Simulation summary

K3VO8C (Cm) was studied in r2SCAN meta-GGA, where its average volume per atom equals 14.8 Å3/atom. When it is measured, the volume is 15.14 Å³/atom (296 K, diffraction). Within DFT (PBE), CrAsTe (P2_13) is found to have a largest atomic magnetic moment of 2.82 μB, a spontaneous magnetization of 0.54 T and an energy change from FM to the most stable non-FM ordering of 69 meV per magnetic atom. ReO3-type UO3 was studied in DFT-LDA, where its average volume per atom equals 17.3 Å3/atom. As measured, it has a volume of 18.06 Å³/atom (diffraction). Within HSE06 hybrid DFT, Zn3Cs2S4 (P2/c) is found to have an average volume per atom of 26.3 Å3/atom. Cd2PbO4 (Pbam) was studied in HSE06 hybrid DFT, where its calculated energy band gap equals 1.15 eV. When Cd2PbO4 (amorphous) is measured, the optical gap is 1.8 eV. HgK2RbF5 (C2/c) was studied in r2SCAN+rVV10, where its calculated energy band gap equals 2.42 eV. EuCr2O4 (P2/c) was studied in r2SCAN+U, where its largest atomic magnetic moment equals 6.62 μB, its spontaneous magnetization equals 0.94 T and its energy change from FM to the most stable non-FM ordering equals -30 meV per magnetic atom. Within r2SCAN+U, Cu2CrVO4 (P2/m) (remark: the magnetic order is undecided) is found to have a net spin moment of 0.00 μB per atom.